Formula; Space group; Case; experiment; Functional; Remark; Result
Y₃Sc₄N₇; R3̄m; ordering with R3̄m symmetry, 43% of pairs unlike; -; r²SCAN; -; average electron effective mass 0.22 mₑ
MnSe₂; Fd3̄m; -; MnSe2 (P-3m1): saturation moment per atom = 1.3 μB (monolayer, film, approximate, MBE-grown on GaSe-seeded GaAs); HSE; -; magnetic moment 1.0 μB per atom
Ca₂FePO₆; Cmc2₁; -; -; PBE+U; -; maximum local spin moment 4.220 μB
theophrastite (H₂NiO₂); -; under 2 GPa pressure; H2NiO2 (P-3m1) at ambient pressure: highest zone-centre phonon = 3634 cm⁻¹ (powder, FTIR spectroscopy); LDA+U; without LO-TO splitting; ω_max(Γ) 3518 cm-1
fluorite-type CoSi₂; -; -0.8% (001) biaxial strain; -; GFN1-xTB (tight binding); -; lowest zone-center optical phonon frequency (negative if imaginary) 296.1 cm-1
TaBiV2O10; Pm; on the lattice of TaNbV2O10; -; LDA+U; -; theoretical bandgap energy 0.3 eV
SnGe₄Si; C2; -; -; revPBE; doubtful: the gap is so narrow that the bands may be crossed or inverted; theoretical bandgap energy 0.1 eV
NiCdBi₈; C222; -; -; PET-OMat-S (machine-learned potential); -; average volume per atom 30 A^3/atom
BaSrHf2O6; P4/mmm; +2% uniaxial strain along [001], other dimensions held; -; AM05; -; average electron effective mass 0.47 mₑ
rock-salt NaCl; -; uniaxial [111] strain of -1.5%; -; GGA-PBEsol; -; "strain energy 0.687 meV/atom; uniaxial stress (tension positive) -0.457 GPa"
ordered Cd₀.₄Zn₀.₆Se₀.₂Te₀.₈; R3m; under 1 GPa pressure; -; SCAN; -; theoretical bandgap energy 0.9 eV
delafossite CuInO₂; R3̄m; -2% (0001) biaxial strain; -; PBEsol+U; -; theoretical lowest direct band-gap energy E_dir 1.390 eV
HfWO₄; I4̄m2; -; -; LDA; doubtful: it includes the strain energy of another functional's geometry; formation energy per atom -2.8 eV atom⁻¹
B2 NiAl; Pm-3m; -0.8% biaxial strain in the (110) plane; unstrained NiAl (Pm-3m): volume = 11.96 Å³/atom (diffraction); EAM (force field); -; average volume per atom 11 A^3/atom
L12 Pd3Sn; Pm-3m; -; -; GGA-PBE; -; "longitudinal sound velocity vl (polycrystalline) 4.400 km/s; polycrystalline transverse sound velocity 2.146 km/s; elastic-constant Debye temperature TD 281.5 K"
MoN; P6₃/mmc; under 12 GPa pressure; MoN (phase not stated) at ambient pressure: density = 9180 kg/m³; GGA-PBE; -; "lattice parameter along the a axis 2.826 Å; lattice constant c 11.32 Å; D_calc 9.329 g/cc; mean nearest-neighbor separation 2.145 Å; distance from molybdenum to the closest atom in its first coordination shell 2.129 Å; d_max from Mo to its first coordination shell 2.191 Å"
red HgI₂; -; +1.2% (001) biaxial strain; unstrained HgI2 (P42/nmc): volume = 39.46 Å³/atom (diffraction); PET-OMAD-S+D3(BJ) (machine-learned potential); -; average volume per atom 37 A^3/atom
ordered FeS₀.₅Se₀.₅; -; 2D sheet, uniaxial Δa/a0 = -1.5%, with a the shortest lattice vector; -; GGA-PBEsol; doubtful; strain energy 0.716 meV/atom
LaNiPS; P4/nmm; -; -; MACE-MPA-0 (machine-learned potential); doubtful: it relaxed to a cell whose proportions differ from the given one's by over 8%; formation energy per atom -1.1 eV atom⁻¹
ordered Si₀.₅Ge₀.₅; C2/c; -; -; Tersoff (force field); -; ΔE relative to the Pmma configuration -1.444 meV/atom
Ti₃Al₅; Pmmm; uniaxial [100] strain of +1%; -; SevenNet-l3i5 (machine-learned potential); -; "strain energy 0.377 meV/atom; uniaxial stress (tension positive) 0.773 GPa"
tetragonal AgGaS₂; -; -; band gap = 2.6 eV (chalcopyrite, direct, approximate); r²SCAN; -; theoretical bandgap energy 1.5 eV
Hf3ZrN4; Imm2; -; -; GGA-PBE; -; density of states within about 0.2 eV of the Fermi energy 0.244 states/eV per atom
InGaO₃; R32; -; InGaO3 (P63/mmc): volume = 11.42 Å³/atom (diffraction); GGA-PBEsol; -; average volume per atom 11 A^3/atom
Na2PbSnO4; P-6m2; at 2.5 GPa; -; PBE+D3(BJ); -; density of states within about 0.2 eV of the Fermi energy 0.105 states/eV per atom
CoPb; Pm3̄m; -; -; WC; -; magnetic moment 0.5 μB per atom
NiCuAl; I4mm; -; -; RPBE; -; "density of states within about 0.2 eV of the Fermi energy 0.462 states/eV per atom; Fermi-surface average of vF 6.454 10⁵ m/s"
YAlN₂; P6̄m2; -; -; r²SCAN; without LO-TO splitting; ω_max(Γ) 654 cm-1
ZrNBr; -; 2D sheet, in-plane strain: +1%, biaxial; -; SevenNet-l3i5+D3(BJ) (machine-learned potential); -; "strain energy 2.284 meV/atom; avg. in-plane σ2D (tension > 0) 1.458 N/m"
hexagonal La₂O₂S; -; -; -; PW91; -; theoretical lowest direct band-gap energy E_dir 3.255 eV
HfSi₂C₃; P3m1; -; -; SevenNet-0 (machine-learned potential); -; formation energy per atom -0.2 eV atom⁻¹
Zn2SeTe; P-4m2; -1% uniaxial strain along [110]; -; GGA-PBE; -; lowest zone-center optical phonon frequency (negative if imaginary) 53.38 cm-1